Simulation summary

Ba3PtO4 [I4/mmm], +0.5% biaxial strain in the (001) plane
functional: r²SCAN
lattice parameter a: 6.431 Å
lattice parameter c: 7.095 Å
D_calc: 7.595 g/cm^3
mean nearest-neighbour distance: 2.317 Å
shortest Pt–X distance (X in the first shell): 2.050 Å
distance from Pt to its farthest first-shell neighbor: 2.050 Å

TiPtS3Se [P3m1], -1.6% biaxial strain in the (0001) plane
functional: r2SCAN+D3(BJ)
lattice parameter a: 3.467 Å
lattice parameter c: 11.28 Å
D_calc: 5.915 g/cm^3
mean nearest-neighbour distance: 2.419 Å
shortest Pt–X distance (X in the first shell): 2.379 Å
distance from Pt to its farthest first-shell neighbor: 2.463 Å

MgZn7O8 [P3m1]
functional: r²SCAN
lattice parameter a: 6.478 Å
lattice parameter c: 5.200 Å
D_calc: 5.361 g/cm^3
mean nearest-neighbour distance: 1.968 Å
mean O–neighbor distance (4 nearest neighbors): 1.972 Å

Sr4YSc7O16 [Pm], at 4 GPa
functional: r²SCAN
lattice parameter a: 9.667 Å
cell length b: 3.192 Å
lattice parameter c: 11.28 Å
D_calc: 4.820 g/cm^3
mean nearest-neighbour distance: 2.157 Å
shortest Sc–X distance (X in the first shell): 2.056 Å

SiC [P-6m2], at 4 GPa
functional: r2SCAN+rVV10
lattice parameter a: 3.065 Å
lattice parameter c: 6.242 Å
D_calc: 2.623 g/cm^3
mean nearest-neighbour distance: 1.769 Å
shortest Si–X distance (X in the first shell): 1.769 Å
distance from Si to its farthest first-shell neighbor: 1.769 Å
experimental value: SiC (6H, P63mc) at ambient pressure: density = 3.21 g/cm³

Ag3PO4 [P-3m1]
functional: HSE06
lattice parameter a: 6.833 Å
lattice parameter c: 5.748 Å
D_calc: 5.981 g/cm^3
mean nearest-neighbour distance: 1.812 Å
shortest Ag–X distance (X in the first shell): 2.261 Å
distance from Ag to its farthest first-shell neighbor: 2.675 Å
experimental value: Ag3PO4 (cubic, P-43n): density = 6.37 g/cm³ (298 K)

Zr2Ni2GaSb [I-42d]
functional: HSE06
lattice parameter a: 5.987 Å
lattice parameter c: 11.96 Å
D_calc: 7.612 g/cm^3
mean nearest-neighbour distance: 2.561 Å
mean Ga–neighbor distance (10 nearest neighbors): 2.816 Å

β-HfNBr [R-3m]
functional: r2SCAN+D3(BJ)
lattice parameter a: 3.604 Å
lattice parameter c: 29.34 Å
D_calc: 8.224 g/cm^3
mean nearest-neighbour distance: 2.372 Å
mean Hf–neighbor distance (4 nearest neighbors): 2.131 Å
experimental value: a = 3.61, c = 29.294 Å (single crystal, single-crystal X-ray diffraction)

TiP2O6F2 [P-3m1], -1.5% biaxial strain in the (0001) plane
functional: HSE06+D3
lattice parameter a: 5.139 Å
D_calc: 2.879 g/cm^3
mean nearest-neighbour distance: 1.540 Å
shortest P–X distance (X in the first shell): 1.494 Å
distance from P to its farthest first-shell neighbor: 1.541 Å
ε_⊥ (normal to the (0001) plane): 2.222 %

MgWRh2 [Cmmm]
functional: r²SCAN
lattice parameter a: 4.058 Å
cell length b: 4.060 Å
lattice parameter c: 7.166 Å
D_calc: 11.65 g/cm^3
mean nearest-neighbour distance: 2.695 Å
mean W–neighbor distance (12 nearest neighbors): 2.746 Å

Rh2In3 [P-3m1], -1.6% uniaxial strain along [0001]
functional: r²SCAN
lattice parameter a: 4.508 Å
lattice parameter c: 5.406 Å
D_calc: 9.602 g/cm^3
mean nearest-neighbour distance: 2.697 Å
shortest In–X distance (X in the first shell): 2.690 Å
distance from In to its farthest first-shell neighbor: 3.226 Å

PtNiIrAl3 [P4mm]
functional: r²SCAN
lattice parameter a: 2.943 Å
lattice parameter c: 9.152 Å
D_calc: 11.04 g/cm^3
mean nearest-neighbour distance: 2.552 Å
mean Ir–neighbor distance (14 nearest neighbors): 2.758 Å

TiIr [Cmmm], -0.75% biaxial strain in the (001) plane
functional: r²SCAN
lattice parameter a: 5.893 Å
cell length b: 6.791 Å
lattice parameter c: 2.937 Å
D_calc: 13.57 g/cm^3
mean nearest-neighbour distance: 2.648 Å
shortest Ir–X distance (X in the first shell): 2.648 Å

RaMg2SeS2 [Immm]
functional: HSE06
lattice parameter a: 4.216 Å
cell length b: 5.313 Å
lattice parameter c: 13.32 Å
D_calc: 4.651 g/cm^3
mean nearest-neighbour distance: 2.666 Å
mean S–neighbor distance (2 nearest neighbors): 2.500 Å

Cr4N [Cmmm], at 2.5 GPa
functional: r²SCAN
lattice parameter a: 5.511 Å
cell length b: 6.822 Å
lattice parameter c: 2.719 Å
D_calc: 7.212 g/cm^3
mean nearest-neighbour distance: 1.918 Å
shortest N–X distance (X in the first shell): 1.912 Å

Cs3AgF4 [Immm]
functional: r²SCAN
lattice parameter a: 4.047 Å
cell length b: 6.904 Å
lattice parameter c: 13.88 Å
D_calc: 4.986 g/cm^3
mean nearest-neighbour distance: 2.581 Å
mean Cs–neighbor distance (6 nearest neighbors): 3.016 Å

TaNbPt2S6Se2 [Cm]
functional: rVV10
lattice parameter a: 11.48 Å
cell length b: 7.068 Å
lattice parameter c: 8.234 Å
D_calc: 6.885 g/cm^3
mean nearest-neighbour distance: 2.459 Å
lattice angle β of the conventional cell: 132.9 °

Li2SrCaSb2 [P-3m1]
functional: HSE06
lattice parameter a: 4.755 Å
lattice parameter c: 8.034 Å
D_calc: 4.066 g/cm^3
mean nearest-neighbour distance: 2.949 Å

δ′-NbN [P63/mmc], +0.5% biaxial strain in the (11-20) plane
functional: r²SCAN
lattice parameter a: 2.979 Å
lattice parameter c: 5.608 Å
D_calc: 8.274 g/cm^3
mean nearest-neighbour distance: 2.214 Å
shortest N–X distance (X in the first shell): 2.214 Å
distance from N to its farthest first-shell neighbor: 2.220 Å
experimental value: unstrained NbN (hexagonal): density = 8.43 g/cm³; unstrained NbN (δ', hexagonal, P63/mmc): a = 2.965, c = 5.535 Å

LiZrCu4 [F-43m]
functional: r²SCAN
lattice parameter a: 6.916 Å
D_calc: 7.076 g/cm^3
mean nearest-neighbour distance: 2.574 Å
shortest Cu–X distance (X in the first shell): 2.427 Å
distance from Cu to its farthest first-shell neighbor: 2.463 Å

Hf2ZrGa3Al6 [Fmmm], -0.8% biaxial strain in the (001) plane
functional: r²SCAN
lattice parameter a: 5.460 Å
cell length b: 8.979 Å
lattice parameter c: 16.55 Å
D_calc: 6.705 g/cm^3
mean nearest-neighbour distance: 2.730 Å
shortest Al–X distance (X in the first shell): 2.730 Å

InGa2AlAs4 [Pmm2], +1.6% biaxial strain in the (100) plane
functional: HSE06
lattice parameter a: 4.051 Å
cell length b: 4.154 Å
lattice parameter c: 11.79 Å
D_calc: 4.860 g/cm^3
mean nearest-neighbour distance: 2.502 Å
shortest In–X distance (X in the first shell): 2.625 Å

Ga2AlPAs2 [P3m1], at 4 GPa
functional: PBEsol
lattice parameter a: 3.895 Å
lattice parameter c: 9.533 Å
D_calc: 4.603 g/cm^3
mean nearest-neighbour distance: 2.369 Å
shortest P–X distance (X in the first shell): 2.331 Å
distance from P to its farthest first-shell neighbor: 2.360 Å

BaAg3Sn [Fmm2]
functional: r²SCAN
lattice parameter a: 7.088 Å
cell length b: 7.114 Å
lattice parameter c: 10.37 Å
D_calc: 7.366 g/cm^3
mean nearest-neighbour distance: 2.921 Å
mean Sn–neighbor distance (5 nearest neighbors): 2.758 Å